Calculated properties

[r2SCAN meta-GGA] trigonal KAg3Se2 [P-3m1, no. 164]: V/N = 29.8 Å^3/atom; vs expt.: KAg3Se2 (C2/m): volume 23.98 Å³/atom (diffraction)